Calculated properties

crystal; space group; system; expt.; method; calculated band gap [eV]
ordered In₀.₂₅Ga₀.₇₅N; Pmm2, no. 25; -; In0.25Ga0.75N (alloy, P63mc): band gap 2.55 eV (film, 105 nm, 295 K, optical transmission); HSE06; 2.06
zinc-blende gallium antimonide; -; at 1.5 GPa; GaSb (sphalerite, F-43m) at ambient pressure: band gap 0.7 eV; r2SCAN; 0.59
ordered Cd₀.₂Zn₀.₈S₀.₆Te₀.₄; Imm2, no. 44; -; -; vdW-DF-C09; 0.70
Li2MgGa; Fm-3m; -; -; LAK; 0.00
MgTe; R-3m; -; MgTe (phase not stated): band gap 3.49 eV; CAM-B3LYP; 5.48
Y3CoAl3Sn2; P-62m; -; -; HSE06; 0.00
ordered Hg₀.₅Zn₀.₅PbAs₂; I-4, no. 82; -; -; r2SCAN; 0.00
Na₂PtSe₂; Cmc2₁, no. 36; +1.2% axial strain in the [010] direction; -; MN12-SX; 1.96
ordered Cs₀.₅K₀.₅Br; R-3m, no. 166; -; -; HSE06; 5.44
tetragonal zirconium oxysulfide; P4/nmm, no. 129; -; -; PBEsol; 0.60
ordered Ga₀.₂₅Al₀.₇₅N; Amm2, no. 38; uniaxial ε_[100] = +2%, ε⊥ = 0; Ga0.25Al0.75N (alloy, wurtzite, P63mc): band gap 5.25 eV (film, 300 K, deep-UV photoluminescence); evGW0@PBEsol; 4.53
O₄PtZn₂; Cmmm, no. 65; -; -; r2SCAN+D3(BJ); 1.96
BrCaNSr; R-3m, no. 166; constrained to the SrCaNI lattice; -; HSE06; 2.81
GaGe2Sb; I-42d; at 3 GPa; -; HSE06; 0.59
H₂PtSr; R-3m, no. 166; constrained to the BaPtH₂ lattice; -; HSE06; 2.20
Bi₄MgO₈; P-1, no. 2; biaxially strained by +2% in the (001) plane; -; r2SCAN; 1.00
barium titanium sulfide (BaTiS₃); C2/m, no. 12; constrained to the BaHfS₃ lattice; unstrained BaTiS3 (hexagonal room-temperature phase, P63cm): band gap 0.3 eV (300 K, scanning tunnelling spectroscopy); HSEsol; 0.78
CdN₂Ta; I4₁/amd, no. 141; -; -; PBEsol; 0.00
Ga₂Hf₂O₇; C2/m, no. 12; -; -; r2SCAN; 3.32
Hg₃Mg₃Se₅Te; P3m1, no. 156; -; -; r2SCAN; 0.31
Hg4S3Te; R3m; -; -; HSE06; 0.00
orthorhombic lithium magnesium nitride; -; -; LiMgN (alloy, Fm-3m): band gap 3.3 eV; HSE06; 3.51
TaHf4VC3; P3m1; on the lattice of TaNb4VC3; -; r2SCAN; 0.00
AgHg2InS4; I-42m; +1% uniaxial strain along [001]; -; HSE06; 0.91
Ti2Pt2GeSi; R3m; -; -; HSE06; 1.68
Ge2Sn; P4/nmm; -; -; LDA; 0.00
AgGaI₄; I-4, no. 82; at 3 GPa; -; HSE06; 3.01
C₅Ta₆; C2/m, no. 12; -; -; BEEF-vdW; 0.00
Cu₂GaMg; P4/mmm, no. 123; shear strain of +2.4% between the [100] and [001] directions; -; LDA; 0.00
Ta2SiGe3; Cm; -; TaGe1.5Si0.5 (alloy): band gap 0 eV (metallic, no gap); SCAN; 0.00
Ge₃SSeTe; Cm, no. 8; -; -; PBEsol; 0.33
Al₃B₂Ga₂P₇; R3m, no. 160; -; -; PBEsol0; 2.43